First-principles data

Q: What does DFT (r2SCAN) give for PbVO3Cl [Pnma]?
A: The volume is 16.1 Å^3/atom.

Task: estimate the DFT-PBEsol result for EuZn2P2 [P-3m1].
Answer: unit cell dimension a 4.019 Å and lattice constant c 6.723 Å
As measured, it has a = 4.085, c = 7.002 Å (trigonal anti-La2O3 (CaAl2Si2) type, single crystal, 213 K, single-crystal X-ray diffraction).

Task: estimate the G0W0 and the Bethe-Salpeter equation, for the lowest exciton, which may be dark or indirect result for Pr2Te4O11 [C2/c] (structure relaxed at the r²SCAN level) (remark: estimated for the indirect exciton, with the direct one at 4.88 eV; 4f levels left out).
Answer: calculated optical band gap 4.70 eV

Q: What does LAK give for brannerite-type MgV2O6 [C2/m]?
A: The calculated band gap is 3.08 eV.

Q: What does vdW-DF2 give for AsSeI [P21/c]?
A: The volume is 36.2 Å^3/atom.
Experimentally, it has a volume of 30.09 Å³/atom (diffraction).

Q: What does BLYP give for Tl3AsSe3 [R3m] (remark: it relaxed far from the starting structure)?
A: The isotropic shear modulus is 0.947 GPa, the aggregate Young's modulus is 2.52 GPa, the aggregate Poisson's ratio is 0.330, the c11 is 6.2 GPa, the c12 is 2.6 GPa and the c13 is 1.6 GPa.
As measured, Tl3AsSe3 (R3m) has a C11 of 33.9 GPa (acoustic velocity).

Task: estimate the evGW0 result for rock-salt CaSe (after r2SCAN+rVV10 structural relaxation).
Answer: calculated band gap 4.27 eV
Measurements on it find a band gap of 3.85 eV.

Q: What does HSE06+D3 give for CsCl-type ScAl?
A: The unit cell dimension a is 3.304 Å.
As measured, it has a = 3.45 Å (CsCl type, 298 K).

Q: What does r²SCAN+D4 give for B2 ScRh [Pm-3m]?
A: The volume is 16.4 Å^3/atom.
As measured, ScRh (Pm-3m) has a volume of 16.45 Å³/atom (diffraction).

Q: What does DFT-PBE give for CsGdZnTe3 [Cmcm] (remark: in its own antiferromagnetic order)?
A: The net magnetization is 0.00 μB per atom.

Q: What does rev-vdW-DF2 give for anti-CdCl2-type Y2C?
A: The calculated band gap is 0.00 eV.
When it is measured, the band gap is 0 eV (metallic, no gap).

Q: What does B3LYP give for chalcopyrite ZnGeP2 [I-42d] (remark: the highest of several in any direction)?
A: The νLO(Γ) is 389 cm⁻¹.

Task: estimate the hybrid DFT (HSE06) result for ottemannite Sn2S3.
Answer: calculated band gap 1.61 eV
Experiment gives it a band gap of 1.1 eV.

Q: What does HISS give for tetragonal PbTiO3 (structure relaxed at the r²SCAN level)?
A: The calculated band gap is 3.64 eV.

Q: What does G0W0 from PBE give for orthorhombic ZnSiN2 [Pna21] (on the r2SCAN structure)?
A: The calculated smallest direct band-gap energy Eg,dir is 5.29 eV.

Q: What does PBE0 give for Cs2Ba3(P2O7)2 [P212121]?
A: The formation enthalpy is -2.75 eV atom⁻¹.

Q: What does PBE0 give for NaBa4Sb3O12 [Im-3m] (remark: of the electrons alone, at long wavelengths)?
A: The RI is 1.94 and the optical birefringence is 0.000.

Task: estimate the r²SCAN0 result for hexagonal perovskite Ba5Ta4O15.
Answer: high-frequency dielectric constant 4.01

Task: estimate the BEEF-vdW result for Ba3ThSe7 [Imm2].
Answer: formation enthalpy -1.70 eV atom⁻¹

Q: What does B3LYP give for delafossite CuGaO2?
A: The calculated smallest direct band-gap energy Eg,dir is 3.90 eV.
When CuGaO2 (Pna21) is measured, the optical gap is 1.47 eV (at an unstated temperature, by diffuse reflectance, on a powder).

Q: What does BLYP give for MnSiO3 clinopyroxene?
A: The Mn spin moment is 3.79 μ_B.

Q: What does DFT-PBEsol give for Cs2CuNbSe4 [Fddd]?
A: The volume is 32.5 Å^3/atom.
Experimentally, it has a volume of 33.39 Å³/atom (293 K, diffraction).

Task: estimate the B3LYP result for Li4GeS4 [Pnma].
Answer: calculated band gap 3.96 eV
As measured, Li4GeS4 (Pnma) has a band gap of 4.13 eV (orthorhombic).

Task: estimate the rev-vdW-DF2 result for rock-salt BaSe [Fm-3m].
Answer: formation enthalpy -2.13 eV atom⁻¹
Experimentally, it has a formation enthalpy of -89 kcal/mol (298.15 K).

Q: What does HSEsol give for CsCl-type CsBr [Pm-3m]?
A: The B0 is 16 GPa.
In the lab, it shows a bulk modulus of 15.93 GPa (cesium chloride, single crystal, from stiffness constants).

Task: estimate the RPBE result for GdB6 [Pm-3m].
Answer: c33 444 GPa, c44 49.5 GPa and c66 49.5 GPa
In the lab, it shows a C44 of 42 GPa (single crystal, 200 K, ultrasonic).

Task: estimate the r²SCAN+D4 result for bismite (Bi2O3).
Answer: formation enthalpy -1.34 eV atom⁻¹
In experiments on it, the formation enthalpy is -577 kJ/mol (298 K).

Q: What does PET-OMat, Reuss's bound at 300 K, on a structure that the potential relaxed and DFT didn't give for zinc-blende ZnTe?
A: The B0 is 41 GPa.
Experiment gives ZnTe (F-43m) a bulk modulus of 51 GPa (zincblende).

Task: estimate the vdW-DF3-opt2 result for Zn2P2S6 [C2/m].
Answer: unit cell dimension a 5.957 Å, b 10.316 Å, lattice constant c 6.699 Å and lattice parameter β 107.13 °
When it is measured, a = 5.97 Å (on the paper's own axes).

Task: estimate the HSEsol result for schreibersite (Fe3P).
Answer: formation enthalpy -0.26 eV atom⁻¹
In the lab, it shows a formation enthalpy of -39 kcal/mol (298 K).

Q: What does vdW-DF-cx give for alunite (KAl3(SO4)2(OH)6)?
A: The B0 is 62 GPa.

Q: What does hybrid DFT (HSE06) give for half-Heusler GdPdBi?
A: The unit cell dimension a is 6.723 Å.
When GdPdBi (F-43m) is measured, a = 6.691 Å (300 K, powder X-ray diffraction).